With hybrid DFT (HSE06), we obtain for a thallium atom occupying an indium lattice site (site 2 of 2) in AlGa2In3Sb6 (P-4m2) (site fraction 1/6) a computed widest gap near the Fermi level of 0.444 eV and a computed gap between filled and empty levels of 0.444 eV.
With DFT (PBEsol), we obtain for a neutral Cd vacancy (4-fold site) in Cd2OS (Pnma) (32-atom cell) (remark: doubtful) a computed widest gap near the Fermi level of 0.219 eV.
With HSE06+D3(BJ), we obtain for HgSe2Te (C2/m) a computed widest gap near the Fermi level of 0.930 eV and a computed gap between filled and empty levels of 0.930 eV.
With hybrid DFT (HSE06), we obtain for a neutral S vacancy in Zn3SSeTe (Imm2) (30-atom cell) a computed widest gap near the Fermi level of 2.209 eV and a computed gap between filled and empty levels of 2.209 eV.
Calculations on ordered Hg0.25Zn0.75S0.75Te0.25 (Cm) with hybrid DFT (HSE06) yield a computed widest gap near the Fermi level of 0.901 eV and a computed gap between filled and empty levels of 0.901 eV.
Calculations on TiSn3SSe7 (P3m1) with HISS yield a computed widest gap near the Fermi level of 1.104 eV and a computed gap between filled and empty levels of 1.104 eV.
With hybrid DFT (HSE06), we obtain for Al2N7Sc2Y3 (R-3m) a computed widest gap near the Fermi level of 1.107 eV and a computed gap between filled and empty levels of 1.107 eV.
Calculations on P substituting for O (next to 2 Zr) in Ruddlesden-Popper Ba2ZrO4 (I4/mmm) (1 in 20) with hybrid DFT (HSE06) (remark: doubtful: the cells may be in different spin or electronic states, so their differences needn't come from the stated change) yield a computed widest gap near the Fermi level of 1.852 eV and a computed gap between filled and empty levels of 1.329 eV.
Calculations on a neutral vacancy on the bromine sublattice in BrCl3Ta (Immm) (30-atom supercell) with vdW-DF-C09 yield a computed widest gap near the Fermi level of 1.027 eV and a computed gap between filled and empty levels of 0.175 eV.
With hybrid DFT (HSE06), we obtain for a lead atom occupying a tin lattice site in pyrite-type tin dioxide (Pa-3) (site fraction 1/8) a computed widest gap near the Fermi level of 2.166 eV and a computed gap between filled and empty levels of 2.166 eV. Experiment gives undoped SnO2 (phase not stated) a band gap of 3.6 eV (bulk, approximate).
With DFT (r2SCAN), we obtain for a silver atom occupying a mercury lattice site in As2HgO7Sr (P-1) (site fraction 1/4) a computed widest gap near the Fermi level of 1.202 eV and a computed gap between filled and empty levels of 0.872 eV.
Calculations on R-phase bismuth ferrite with HSEsol yield a computed widest gap near the Fermi level of 3.448 eV, a computed gap between filled and empty levels of 3.448 eV and a largest spin moment on one atom of 4.037 μB. In the lab, BiFeO3 (R3c) shows an ordered moment of 3.75 μB (R3c, for Fe).
Calculations on a neutral vacancy on the copper sublattice in CsCuS (Cmcm) (36-atom supercell) with DD-r²SCANH (remark: doubtful: the k-mesh, or the interpolation on it, may be too coarse) yield a computed widest gap near the Fermi level of 2.693 eV.
With DFT (LDA), we obtain for PbRb2Te2 (Ibam) a computed widest gap near the Fermi level of 1.317 eV and a computed gap between filled and empty levels of 1.317 eV.
With CAM-B3LYP, we obtain for Pb3SnTe4 (Cmmm) a computed widest gap near the Fermi level of 2.917 eV and a computed gap between filled and empty levels of 2.917 eV.
Calculations on a chromium atom occupying a magnesium lattice site in wurtzite magnesium telluride (site fraction 1/18) with DD-PBE0 yield a computed widest gap near the Fermi level of 1.912 eV, a computed gap between filled and empty levels of 1.912 eV, a net spin moment of the cell of 4 μB and a largest spin moment on one atom of 3.713 μB. As measured, undoped MgTe (β, wurtzite, P63mc) has a band gap of 3.49 eV (direct).
Calculations on As2AuCuK4 (C2/m) with hybrid DFT (HSE06) yield a computed widest gap near the Fermi level of 1.695 eV and a computed gap between filled and empty levels of 1.695 eV.
With GW (G₀W₀@r²SCAN), we obtain for AlN8Sc4Y3 (P2) a computed widest gap near the Fermi level of 0.796 eV and a computed gap between filled and empty levels of 0.796 eV.
Calculations on BaMnO6Pt (P312) with hybrid DFT (HSE06) yield a computed widest gap near the Fermi level of 1.031 eV, a computed gap between filled and empty levels of 1.031 eV and a largest spin moment on one atom of 2.668 μB.
With revM06, we obtain for Br substituting for Cl in NaO2Cl (C2/c) (1 in 6) a computed widest gap near the Fermi level of 6.185 eV and a computed gap between filled and empty levels of 6.185 eV.
With HISS, we obtain for an iridium atom occupying a niobium lattice site in wolframite-type scandium niobate (site fraction 1/4) (remark: doubtful) a computed widest gap near the Fermi level of 2.330 eV. In the lab, undoped ScNbO4 (monoclinic wolframite-type, P2/c) shows a band gap of 4.8 eV (powder, UV-vis diffuse reflectance).
Calculations on a phosphorus atom occupying an oxygen lattice site (3-fold site) in O4WZn2 (C2/c) (site fraction 1/16) with DFT (r2SCAN) yield a computed widest gap near the Fermi level of 0.262 eV and a computed gap between filled and empty levels of 0.000 eV.
Calculations on a tellurium atom occupying a chlorine lattice site (4-fold site) in potassium magnesium chloride (P4/mbm) (site fraction 1/24) with r²SCAN0 yield a computed widest gap near the Fermi level of 2.725 eV, a computed gap between filled and empty levels of 2.534 eV, a net spin moment of the cell of 1 μB and a largest spin moment on one atom of 0.541 μB.
With HISS, we obtain for a neutral vacancy on the oxygen sublattice (site 5 of 6) in O6Sc2VZn (P1) (30-atom supercell) (remark: doubtful) a computed widest gap near the Fermi level of 2.833 eV.